Zr6Fe7 (R-3m), (10-11) surface, 12.7 Å film
functional: r2SCAN
net magnetic moment: 0.93 μB per atom

tetragonal Co-Pd-Ni compound CoPdNi<sub>4</sub> (P4mm)
functional: r2SCAN
net magnetic moment: 0.87 μB per atom

monoclinic silver manganese fluoride (Ag<sub>3</sub>MnF<sub>7</sub>) (Cm), (010) slab, t<sub>film</sub> = 10.6 Å
functional: r2SCAN
net magnetic moment: 0.27 μB per atom

triclinic iron nitride (FeN<sub>4</sub>) (P-1), (110) slab, t<sub>film</sub> = 3.6 Å
functional: PBEsol
net magnetic moment: 0.40 μB per atom

Pu4AsP3 (Pm-3m)
functional: PBEsol
net magnetic moment: 2.47 μB per atom

Ca5Ir3S9O3 (P-62m)
functional: r2SCAN
net magnetic moment: 0.10 μB per atom

monoclinic Co-Pt-Ni-Rh compound Co<sub>4</sub>Pt<sub>4</sub>Ni<sub>5</sub>Rh (Pm)
functional: BEEF-vdW
net magnetic moment: 0.86 μB per atom

Pt2Ni5 (C2/m)
functional: PBEsol
net magnetic moment: 0.58 μB per atom

Mn3CoFe6Ni6 (I4mm)
functional: PBEsol
net magnetic moment: 1.66 μB per atom

AuCu3-type TbTl<sub>3</sub>
functional: LDA+U
remark: not the ground state; doubtful: the cells may be in different spin or electronic states, so their differences needn't come from the stated change
net magnetic moment: 1.47 μB per atom

Fe2Pt (I41/amd), (001) surface, 16.9 Å film
functional: r2SCAN
net magnetic moment: 2.18 μB per atom

Mn-Fe-Al compound MnFe<sub>6</sub>Al<sub>5</sub>, (010) surface slab, slab thickness ca. 12 Å, Miller indices {110} in the underlying cubic lattice, Mg substitution at the outermost Al positions
functional: r2SCAN
remark: doubtful
net magnetic moment: 0.89 μB per atom

rhombohedral sodium samarium bromide (Na<sub>3</sub>SmBr<sub>6</sub>) (R-3)
functional: r2SCAN
net magnetic moment: 0.50 μB per atom

hexagonal HCoOCl (11-20) surface (P6<sub>3</sub>mc), t<sub>film</sub> = 8.2 Å
functional: GAM
net magnetic moment: 0.75 μB per atom

CrZrTaC3 (Imm2)
functional: WC
net magnetic moment: 0.36 μB per atom

hexagonal Gd-Cd compound GdCd<sub>2</sub> (P6/mmm)
functional: PBEsol
net magnetic moment: 2.48 μB per atom

rhombohedral cesium chromium selenide (CsCrSe<sub>2</sub>) (R-3m), (11-20) slab, t<sub>film</sub> = 5.8 Å
functional: HSE06
net magnetic moment: 0.75 μB per atom

tetragonal Ta-Fe-Pt compound TaFePt<sub>2</sub> (100) surface (I4/mmm), t<sub>film</sub> = 3.8 Å
functional: PBEsol
net magnetic moment: 0.57 μB per atom

Ba-Ca-Pd compound BaCa<sub>3</sub>Pd, (10-10) surface slab, thickness ≈ 14 Å, indices referred to the ordered cell, Eu substituted for the outermost Ba
functional: PBEsol
net magnetic moment: 0.78 μB per atom

orthorhombic Fe-Co-Mn-Ni compound Fe<sub>8</sub>Co<sub>6</sub>MnNi (Fmmm)
functional: r2SCAN
net magnetic moment: 2.39 μB per atom

cubic nickel nitride (Ni<sub>8</sub>N) (Fm-3m)
functional: HISS
net magnetic moment: 0.60 μB per atom

trigonal AcCuTeO<sub>6</sub> (P312)
functional: r2SCAN+D3(BJ)
net magnetic moment: 0.22 μB per atom

tetragonal Cu<sub>2</sub>MnSiS<sub>4</sub> (I-42m)
functional: HISS
net magnetic moment: 0.62 μB per atom

orthorhombic chromium aluminum selenide (CrAlSe<sub>3</sub>) (Cmc2<sub>1</sub>), 2D sheet, 2-layer stack
functional: r2SCAN
net magnetic moment: 0.60 μB per atom

Cr5NiS8 (P-1), (100) surface, 10.1 Å film
functional: r2SCAN
remark: not the ground state
net magnetic moment: 1.26 μB per atom

hexagonal Cr-Al compound CrAl<sub>3</sub> (0001) surface (P6<sub>3</sub>/mmc), t<sub>film</sub> = 9.1 Å
functional: PBEsol
net magnetic moment: 0.44 μB per atom

Co2Ni2GeSi3 (Fmm2), (110) surface, 11.0 Å film
functional: BEEF-vdW
net magnetic moment: 0.05 μB per atom

monoclinic gadolinium scandium oxide (GdScO<sub>3</sub>) (P2<sub>1</sub>/m)
functional: HSE12s
net magnetic moment: 1.40 μB per atom

samarium vanadium oxide (SmVO<sub>4</sub>), (101) surface slab, ca. 9 Å thick
functional: PBEsol
net magnetic moment: 0.83 μB per atom

monoclinic Ti-Fe-Pt compound Ti<sub>2</sub>Fe<sub>3</sub>Pt<sub>4</sub> (C2/m)
functional: PBEsol+SOC
net magnetic moment: 0.82 μB per atom

tetragonal Mn-Fe-Co-Ga compound MnFeCo<sub>6</sub>Ga<sub>4</sub> (I4/mmm)
functional: LDA
net magnetic moment: 0.79 μB per atom

tetragonal UAsTe (P4/nmm)
functional: LDA
net magnetic moment: 0.72 μB per atom
observed: UAsTe (I4/mmm): saturation moment per atom = 0.43 μB (magnetization)